HSE06 hybrid DFT gives monoclinic B₄ClF₁₉Ni₄ in C2, no. 5 (remark: not the ground state) a computed largest spacing between adjacent energy levels near the Fermi level of 4.841 eV, a computed ε(lowest unoccupied) − ε(highest occupied) of 4.841 eV and a maximum site-projected spin moment of 1.804 Bohr magnetons. rev-vdW-DF2 predicts that Ag incorporated on the Bi sublattice in hexagonal Bi₂O₉Si₃ in P6₃/m, no. 176 (site fraction 1/4) has a computed largest spacing between adjacent energy levels near the Fermi level of 3.474 eV and a computed ε(lowest unoccupied) − ε(highest occupied) of 0.246 eV. HSE06 hybrid DFT predicts that Ga3AlAsSb3 in P1 has a computed largest spacing between adjacent energy levels near the Fermi level of 0.488 eV and a computed ε(lowest unoccupied) − ε(highest occupied) of 0.488 eV. rSCAN predicts that a neutral O vacancy in monoclinic HNaO in P2₁/m, no. 11 (supercell of 24 atoms) has a computed largest spacing between adjacent energy levels near the Fermi level of 3.995 eV and a computed ε(lowest unoccupied) − ε(highest occupied) of 3.995 eV. HSE06 hybrid DFT predicts that Hf substituting for Mo in wolframite-type MgMoO4 in P2/c (1 in 4) has a computed largest spacing between adjacent energy levels near the Fermi level of 1.933 eV, a computed ε(lowest unoccupied) − ε(highest occupied) of 1.691 eV, a total magnetization of the cell of 2 Bohr magnetons and a maximum site-projected spin moment of 0.696 Bohr magnetons. In experiments on undoped MgMoO4 (C2/m), the band gap is 4.97 eV (single crystal, optical absorption edge). TPSSh gives Ba substituting for Sr (9-fold site) in SrGe2 in Pnma (1 in 8) a computed largest spacing between adjacent energy levels near the Fermi level of 0.879 eV and a computed ε(lowest unoccupied) − ε(highest occupied) of 0.879 eV. HSE12s gives Bi incorporated on the Si sublattice (site 1 of 3) in HP2-S₂Si (site fraction 1/12) (remark: doubtful: a missing or small moment may come from starting with too little spin, or none) a computed largest spacing between adjacent energy levels near the Fermi level of 2.276 eV, a computed ε(lowest unoccupied) − ε(highest occupied) of 0.000 eV, a total magnetization of the cell of 0.000 Bohr magnetons and a maximum site-projected spin moment of 0.000 Bohr magnetons. DFT-LDA predicts that O substituting for S (site 2 of 7) in Ag4HgGe2S7 in Cc (1 in 14) has a computed largest spacing between adjacent energy levels near the Fermi level of 0.308 eV and a computed ε(lowest unoccupied) − ε(highest occupied) of 0.308 eV. B3LYP predicts that Pb incorporated on the Ge sublattice in tetragonal GeS₂ in P4₂/nmc, no. 137 (site fraction 1/18) has a computed largest spacing between adjacent energy levels near the Fermi level of 2.264 eV and a computed ε(lowest unoccupied) − ε(highest occupied) of 2.264 eV. In experiments on undoped GeS2 (amorphous), the optical gap is 3.07 eV. B3PW91 predicts that tetragonal Ba₄BiOP in I4mm, no. 107 has a computed largest spacing between adjacent energy levels near the Fermi level of 1.607 eV and a computed ε(lowest unoccupied) − ε(highest occupied) of 1.607 eV. HSE06 hybrid DFT predicts that B incorporated on the Ga sublattice in zinc blende GaP in F4̄3m, no. 216 (site fraction 1/27) has a computed largest spacing between adjacent energy levels near the Fermi level of 2.257 eV and a computed ε(lowest unoccupied) − ε(highest occupied) of 2.257 eV. When undoped GaP (sphalerite, F-43m) is measured, the band gap is 2.24 eV (298 K). HSE06+D3(BJ) predicts that a neutral native Mg interstitial in orthorhombic MgO₃Sn₂ in Pmmn, no. 59 (supercell of 24 atoms) has a computed largest spacing between adjacent energy levels near the Fermi level of 1.250 eV and a computed ε(lowest unoccupied) − ε(highest occupied) of 1.250 eV. HSE06 hybrid DFT gives monoclinic Al₃GaIn₃N₇ in Cm, no. 8 a computed largest spacing between adjacent energy levels near the Fermi level of 2.079 eV and a computed ε(lowest unoccupied) − ε(highest occupied) of 2.079 eV. DFT-LDA predicts that Br incorporated on the Te sublattice in cubic ordered Mg₀.₇₅Hg₀.₂₅Te in P4̄3m, no. 215 (site fraction 1/16) has a computed largest spacing between adjacent energy levels near the Fermi level of 1.040 eV and a computed ε(lowest unoccupied) − ε(highest occupied) of 0.000 eV. HSE06 hybrid DFT gives Ir incorporated on the Zn sublattice in wurtzite SZn in P6₃mc, no. 186 (site fraction 1/18) a computed largest spacing between adjacent energy levels near the Fermi level of 1.941 eV, a computed ε(lowest unoccupied) − ε(highest occupied) of 1.941 eV, a total magnetization of the cell of 3 Bohr magnetons and a maximum site-projected spin moment of 1.664 Bohr magnetons. When undoped SZn (2H, P63mc) is measured, the band gap is 3.91 eV (2 K, gap at Gamma). DD-RSH-CAM gives hexagonal Ba₂Cl₆Sr in P6̄2m, no. 189 a computed largest spacing between adjacent energy levels near the Fermi level of 7.385 eV and a computed ε(lowest unoccupied) − ε(highest occupied) of 7.385 eV.